## NbVTcGa (space group F-43m)
r2SCAN results
highest magnetic moment on any atom: 1.90 μB
Js: 0.39 T
abs((N_↑ − N_↓)/(N_↑ + N_↓)) at EF: 100 %
lowest energy among non-FM spin configurations, referenced to FM: 160 meV per magnetic atom

## CoB₂O₃F₂ (space group R3)
r2SCAN+U+rVV10 results
total magnetic moment per atom: 0.00 μ_B/atom

## Fe₂BaS₃ (space group Cmcm)
r2SCAN+rVV10 results
average volume per atom: 22.0 A^3/atom
experiment: volume = 21.70 Å³/atom (diffraction)

## ZrNi4P2 (space group P42/mnm)
r2SCAN results
calculated density: 7.64 g/cm³
energy above the convex hull of competing phases: -22 meV/atom
cohesive energy (E_coh): 5.29 eV atom⁻¹
total DOS at the Fermi energy: 0.82 per eV per atom

## Sm₂SbN (space group P4/nmm)
the Hubbard-I limit (on PBEsol, with multiplets scaled to measurement) results
energy of the unoccupied 4f level above the Fermi level: 2.13 eV
rare-earth valence (Hubbard-I): 3

## CrLi₅Cl₈ (space group Cmmm)
r2SCAN results
calculated VBM–CBM gap: 2.81 eV

## Ga₂AgLiS₄ (space group I4̄)
r2SCAN results
formation energy per atom: -0.91 eV atom⁻¹

## In₂Ca₅Te₃Cl₁₀ (space group R3̄m)
r2SCAN+rVV10 results
formation energy per atom: -2.17 eV atom⁻¹